The neutral Si vacancy (site 2 of 5) in SnCSi14 (space group P-42m, tetragonal) (vs. pure elements, 32 atoms/cell) was studied in PBEsol, where its formation energy E_f equals 2.60 eV. The (001) surface of CdCl2 (space group Pnnm) (5.8 Å film) was studied in PBEsol, where its IP equals 7.29 eV. Within MACE-MPA-0 (machine-learned potential), Ge4Bi3SbTe10 (space group Pm) is found to have a formation energy of -0.13 eV per atom. 1T-PtSe2 was studied in PET-OMat-S (machine-learned potential) (remark: doubtful: it includes the strain energy of another functional's geometry), where its formation energy equals -0.38 eV per atom. Within MS2, the Cu3Sn (0001) surface (space group P6_3/mmc, hexagonal) (4.2 Å slab) is found to have a work function Φ of 4.48 eV. A sheet of MoSSe (space group Pm) (1 layer) was studied in HSE06@PBE (remark: doubtful), where its IP equals 6.13 eV. The (111) surface of cubic BaF2 (space group Fm-3m) (18.0 Å film) was studied in HSE06@PBE, where its EA equals 0.92 eV. L12 LaSn3 (space group Pm-3m) was studied in PBE, where its formation energy equals -0.58 eV per atom. In experiments on it, the formation enthalpy is -242.8 kJ/mol (powder, direct calorimetry). Within WC, a neutral As vacancy (next to 1 Ga and 3 In) in In4GaAs5 (space group Cm) (30-atom cell) (remark: doubtful) is found to have a total magnetic moment per cell of 0.302 μB and a maximum local spin moment of 0.082 μB. Neutral antisite Ni on the Co sublattice in CoNiSi2 (space group P2_1, monoclinic) (32 atoms per supercell) was studied in PBE, where its average outward relaxation of the first-neighbor shell around the defect equals 0.006 angstrom and its maximum displacement of a host atom from its unrelaxed position equals 0.038 angstrom. the Ge3Si3C2 (11-20) surface (space group P3m1, trigonal) (5.0 Å slab) was studied in PBEsol, where its work function Φ equals 4.83 eV. I substituting for Se in a sheet of HfSe2 (under -0.8% of biaxial strain in its plane, 1 in 24) was studied in LDA (remark: doubtful), where its work function Φ equals 5.30 eV. The (110) surface of TiVCN (space group P4/mmm) (8.3 Å film) was studied in r2SCAN+rVV10, where its mean density of states in a window of roughly ±0.2 eV centred on EF equals 0.591 states/eV per atom. Within PBE, neutral antisite Lu on the Ba sublattice in Ba2LuNbO6 (space group Fm-3m, cubic) (30 atoms per supercell) is found to have an average outward relaxation of the first-neighbor shell around the defect of -0.059 angstrom and a maximum displacement of a host atom from its unrelaxed position of 0.581 angstrom. Within PBEsol, the (010) surface of TiMo3CN (space group Imm2) (8.5 Å film) is found to have a mean NN distance of 2.048 angstrom, a height difference between the highest and lowest nuclei in the film of 6.786 angstrom and a shortest interatomic distance d_min of 1.998 angstrom. the TiSi (1 0 0) surface (space group Cmmm, orthorhombic) (5.4 Å slab) was studied in PBEsol, where its specific surface energy equals 1.82 J/m^2. Within PBE, the neutral Mo vacancy in WMoSTe3 (space group P3m1, trigonal) (vs. pure elements, 24 atoms/cell) (remark: doubtful: it includes the strain energy of another functional's geometry) is found to have a formation energy E_f of 2.54 eV. Within PBE, the AgCu2Sn (1 0 0) surface (space group Pmn2_1, orthorhombic) (6.7 Å slab) is found to have a work function Φ of 4.45 eV. the B2 NiAl (1 1 0) surface (6.1 Å slab) was studied in PBE (remark: doubtful: it includes the strain energy of another functional's geometry), where its specific surface energy equals 1.54 J/m^2. Within rev-vdW-DF2, WMoSeTe3 (space group P3m1) is found to have a lattice parameter along the a axis of 3.477 angstrom and a unit-cell parameter c of 13.80 angstrom. the gamma-TiAl (1 0 1) surface (space group P4/mmm, tetragonal) (9.2 Å slab) was studied in r2SCAN, where its calculated energy gap equals 0.00 eV. In the lab, bulk TiAl (phase not stated) shows a band gap of 0 eV (metallic, no gap). Pb substituting for In in InGaAsSb (space group R3m) (1 in 7) was studied in PBE (remark: doubtful), where its ΔE_sub equals 0.84 eV. Within PBEsol, In3GaP4 (space group P-43m, cubic) is found to have an InP–GaP mixing energy (F-43m endmembers as reference) of 15.92 meV per atom. Within PBEsol, the CsCl-type AlPt (1 1 0) surface (6.5 Å slab) is found to have a specific surface energy of 1.21 J/m^2. Within PBE, HfZrSi2 (space group Pmc2_1, orthorhombic) is found to have a formation energy of -0.88 eV per atom. The neutral S vacancy (site 7 of 12) in Ca4Hf3ZrS12 (space group Pm, monoclinic) (vs. pure elements, 40 atoms/cell) was studied in r2SCAN+D3(BJ) (remark: doubtful: it includes the strain energy of another functional's geometry), where its formation energy E_f equals 4.06 eV. ilmenite-type ZnSiO3 (space group R-3) was studied in PBEsol, where its density ρ equals 5.200 g/cc, its mean NN distance equals 1.819 angstrom, its lattice parameter along the a axis equals 4.765 angstrom, its unit-cell parameter c equals 13.78 angstrom and its average distance between Si and its 6 nearest neighbours equals 1.798 angstrom. In experiments on it, the density is 5.253 g/cm³ (ilmenite, X-ray density, powder X-ray diffraction) and a = 4.746, c = 13.757 Å (ilmenite). Ti6CN5 (space group Cmmm, orthorhombic) was studied in PBE, where its lattice parameter along the a axis equals 4.255 angstrom, its lattice parameter b equals 12.81 angstrom, its unit-cell parameter c equals 4.256 angstrom, its density ρ equals 5.286 g/cc, its mean NN distance equals 2.120 angstrom and its shortest interatomic distance d_min equals 2.105 angstrom. Within PET-OMAD-S (machine-learned potential), V2HfTa2C5 (space group Immm, orthorhombic) is found to have an atomic volume of 10.3 Å3/atom. A sheet of Sb4S3Te3 (space group Cm) (1 layer) was studied in PET-OMAD-S+D3(BJ) (machine-learned potential), where its cleavage energy Ecl equals 0.67 J/m^2. Within LDA, a neutral O vacancy (site 4 of 4) in a sheet of W4S3O5 (36-atom cell) is found to have a calculated largest energy gap near the Fermi level of 0.869 eV and a calculated gap between the highest occupied and lowest unoccupied levels of 0.869 eV. Within PBEsol, the Al2NP (11-20) surface (space group R3m, rhombohedral) (5.2 Å slab) is found to have an IP of 5.22 eV.